First-principles data

According to LDA, a neutral Li-site vacancy (V_Li) in LiAg₂ (P2/m) (24-atom cell, Li-rich) has a ΔE_f of 1.4 eV.

At the PBE+D3(BJ) level, a free-standing 2D crystal of HfSn₂S₆ (C2/m) (1 layer) shows a mean nearest-neighbour (NN) spacing of 2.563 Å, a distance between the outermost atomic planes of 2.974 Å, an a of 3.642 Å and a unit-cell edge length b of 19.04 Å.

At the PBE+D3(BJ) level, a free-standing 2D crystal of MoWS₄ (Cm) (1 layer) shows a calculated band gap of 1.8 eV. Measurements on MoWS4 (alloy, P63/mmc) find a band gap of 2.2 eV (1 layer, 300 K, scanning tunnelling spectroscopy).

At the PBEsol level, a MoSi2-type TaNi₂(001) slab (11.7 Å film) shows a surface formation energy of 2.7 J/m^2.